Q: What does B3PW91 give for trigonal Al4Te2SeS in P3m1?
A: The calculated energy gap is 2.0 eV.

Task: estimate the r²SCAN result for tetragonal YSiGeNbO8 in I-4m2.
Answer: cell volume per atom 11 Å3/atom

Q: What does LDA give for monoclinic Cd4SSe3 in Cm?
A: The a is 15.52 Å, the cell length b is 4.198 Å, the c-axis lattice parameter is 7.266 Å, the ρ_calc is 5.706 g/cc, the average nearest-neighbor distance ⟨d_NN⟩ is 2.545 Å and the lattice parameter β (conventional cell) is 117.9 °.

In experiments on TiSi (orthorhombic, Pnma), the formation enthalpy is -39.2 kcal/mol.
Task: estimate the PBE result for cubic TiSi in Fm-3m.
Answer: formation enthalpy -0.4 eV atom⁻¹

Experimentally, NiO (Fm-3m) has an ordered moment of 2 μB (rock salt, for Ni).
Task: estimate the rVV10 result for rock-salt NiO (remark: not the ground state).
Answer: mean density of states in a window of roughly ±0.4 eV centred on E_F 0.476 states/eV per atom, spin polarisation of the electronic states near the Fermi level -4.25 % and maximum spin magnetic moment on a single atom 1.493 Bohr magnetons

Q: What does PBE give for orthorhombic MnCoPtNi5 in Pmmm (-1.5% isotropic strain within the (001) plane)?
A: The mean density of states in a window of roughly ±0.2 eV centred on E_F is 1.260 states/eV per atom, the spin polarisation of the electronic states near the Fermi level is -43.69 %, the maximum spin magnetic moment on a single atom is 3.269 Bohr magnetons, the ΔE vs. the undeformed cell is 5.932 meV atom⁻¹ and the average of the two in-plane principal stresses (tension taken as positive) is -5.420 GPa.

Task: estimate the PBEsol result for a sheet of Sn3ICl5.
Answer: m_e* 0.38 m_e

In the lab, MgO (Fm-3m) shows a band gap of 7.8 eV.
Q: What does PBE give for rock-salt MgO?
A: The calculated energy gap is 4.8 eV.

Q: What does PBEsol give for Nb4AsP3 in Cc (Cc order with 50% unlike pairs)?
A: The formation enthalpy is -1.0 eV atom⁻¹.

Experimentally, Ga3AlN4 (alloy, P63mc) has a band gap of 3.95 eV (film, 106 nm, 300 K, spectroscopic ellipsometry).
Task: estimate the GW (G0W0@PBEsol) result for trigonal Ga3AlN4 in P3m1 (+1% equibiaxial strain in (0001), other strain components zero).
Answer: calculated lowest direct band-gap energy E_dir 3.666 eV

Q: What does PBE give for ilmenite-type MgSnO3 in R-3?
A: The hole eff. mass (directional harmonic avg.) is 1.850 m_e.

Task: estimate the PBEsol result for K2PbCuCl6 in Fm-3m (on the lattice of K2PbCuBr6).
Answer: calculated energy gap 0.0 eV